tetragonal Pb4S3Se2Sn [I4/mmm], -2% strain applied along the [110] axis
functional: DFT (PBEsol)
volume per atom: 26.0 Å³ per atom

tetragonal Al4Co2RhRu [I4/mmm], (001) biaxial strain, ε = +1.5%
functional: SCAN+rVV10
remark: doubtful: the average over energy may be far from the value at the Fermi level itself, and can even change the other way
D(E) averaged from about 0.2 eV below to about 0.2 eV above EF: 0.245 states/eV per atom

monoclinic C10H10Br4N2Pt [C2/m]
functional: r2SCAN+D3(BJ)
theoretical band gap: 0.86 eV

tetragonal O6ScTaZr [P4_2nm], P = 10 GPa
functional: hybrid DFT (HSE06)
theoretical lowest direct band-gap energy E_dir: 4.812 eV

AlB2-type B2Cr, (0001) biaxial strain, ε = +1.5%
functional: DFT (r2SCAN)
D(E) averaged from about 0.2 eV below to about 0.2 eV above EF: 0.358 states/eV per atom
avg. Fermi velocity vF: 3.612 10⁵ m/s
DOS spin polarization near EF: 61.69 %
highest spin magnetic moment among all atomic sites: 2.212 Bohr magnetons
expt.: unstrained B2Cr (hexagonal C32 (AlB2-type), P6/mmm): ordered moment 0.5 μB (single crystal, for Cr, neutron scattering)

KInBr3 [R-3]
functional: SevenNet-l3i5 (machine-learned potential)
GH: 4.89 GPa
Hill Young's modulus EH: 13.25 GPa
elastic modulus C11: 24.06 GPa
elastic modulus C12: 12.63 GPa
elastic modulus C13: 11.75 GPa
elastic modulus C33: 18.68 GPa

monoclinic C6H8As2 [P2_1/c]
functional: rVV10
me*: 0.46 m0

orthorhombic MoTa4Zr [Amm2]
functional: DFT (r2SCAN)
volume per atom: 18.3 Å³ per atom

hexagonal CrNiSb2 [P6_3/mmc], lattice parameters set to NiWSb2 values
functional: MACE-MPA-0 (machine-learned potential)
elastic modulus C44: 52.28 GPa
polycrystalline Poisson's ratio ν (Hill average): 0.321
polycrystalline longitudinal elastic wave velocity vl: 3.472 km s⁻¹
transverse wave speed cT in a polycrystalline solid: 1.783 km s⁻¹
Debye temperature derived from elastic moduli: 222.2 K

monoclinic Pt2S5SeTi [Cm]
functional: PBE0
theoretical band gap: 1.98 eV

Ti4PtGa [I422], +1.6% biaxial strain in the (110) plane
functional: MGGAC
D(E) averaged from about 0.2 eV below to about 0.2 eV above EF: 1.188 states/eV per atom

monoclinic ordered Al0.5Ga0.5Te [Cm], +3% biaxial strain in (001), no Poisson relaxation
functional: TM
remark: doubtful
me*: 0.14 m0

Ru [Im-3m]
functional: EAM (force field)
structural energy difference ΔE relative to the fcc phase: 64.13 meV atom⁻¹

rhombohedral F6SbTl [R-3]
functional: PBEsol+SOC
me*: 1.04 m0

monoclinic ordered Mg0.5Cd0.5GeAs2 [C2], ordered, space group I-4
functional: hybrid DFT (HSE06)
lattice parameter along the a axis: 8.449 Å
length of lattice vector b: 11.20 Å
cell length c: 5.975 Å
mass per unit volume: 4.831 g cm⁻³
average nearest-neighbor distance: 2.489 Å

SnSiFe6Ge4 [P6/mmm]
functional: DFT (r2SCAN)
remark: doubtful
D(E) averaged from about 0.4 eV below to about 0.4 eV above EF: 0.559 states/eV per atom

MgZnPbCrO6 [R3]
functional: DFT (r2SCAN)
ΔHf: -1.75 eV per atom

orthorhombic LaSn [Cmcm], under +1.5% shear between [100] and [010]
functional: DFT (r2SCAN)
D(E) averaged from about 0.2 eV below to about 0.2 eV above EF: 0.744 states/eV per atom
avg. Fermi velocity vF: 3.529 10⁵ m/s
energy relative to the unstrained structure: 0.644 meV atom⁻¹
shear component of the stress tensor: 0.427 GPa

VFe4AlSi2 [R3m], R3m order with 25% unlike pairs
functional: vdW-DF2
D(E) averaged from about 0.4 eV below to about 0.4 eV above EF: 0.470 states/eV per atom

trigonal FeIO6Rb [P312], P = 5 GPa
functional: DFT (PBEsol)
net magnetization: 0.22 μ_B/atom

orthorhombic NiPtSi4 [P2_12_12]
functional: TM
D(E) averaged from about 0.4 eV below to about 0.4 eV above EF: 0.334 states/eV per atom

hexagonal STi2 [P6_3/mmc]
functional: hybrid DFT (HSE06)
theoretical band gap: 0.00 eV
expt.: STi2 (Pnnm): band gap 0 eV (metallic, no gap)

tetragonal GaTiZnZr [I-4m2]
functional: PET-OMat-S (machine-learned potential)
ΔHf: -0.37 eV per atom

rhombohedral CuF6Y [R-3]
functional: DFT (r2SCAN)
ΔHf: -3.02 eV per atom

SrRuFeP2 [I-4m2]
functional: MS-B86bl
D(E) averaged from about 0.2 eV below to about 0.2 eV above EF: 0.451 states/eV per atom

M-carbon (C) [C2/m]
functional: evGW0@r2SCAN
theoretical lowest direct band-gap energy E_dir: 6.040 eV
expt.: C (diamond, Fd-3m): smallest direct gap 7.0 eV (approximate, optical spectrum threshold)

tetragonal AlGaNi3Ta [P4mm]
functional: DFT (PBEsol)
power reflection coefficient at 589 nm: 39.57 %
refractive index at 589 nm: 2.666
absorption index k at 589 nm: 2.051
refractive index at 193 nm: 1.679
absorption index k at 193 nm: 2.599

La4In5Te13 [Pbam]
functional: v2-sregTM
D(E) averaged from about 0.4 eV below to about 0.4 eV above EF: 0.189 states/eV per atom

L12 FePd3 [Pm-3m], P = 5 GPa
functional: DFT (r2SCAN)
lattice parameter along the a axis: 3.828 Å
mass per unit volume: 11.11 g cm⁻³
average nearest-neighbor distance: 2.707 Å
minimum first-shell coordination distance d_min of Pd: 2.707 Å
maximum first-shell Pd–neighbour separation r_max: 2.707 Å
ΔV/V: -2.473 %
expt.: FePd3 (cP4, L1_2 type, Pm-3m) at ambient pressure: a = 3.851 Å

tetragonal GaIr2W [P4/mmm]
functional: DFT (r2SCAN)
Debye temperature derived from elastic moduli: 374.0 K

cubic S7Y2Zr2 [Fd-3m]
functional: DFT (r2SCAN)
bulk elastic modulus: 83 GPa

tetragonal CoPbS2 [P4/nmm], ferromagnetically ordered
functional: HSEsol
theoretical band gap: 0.00 eV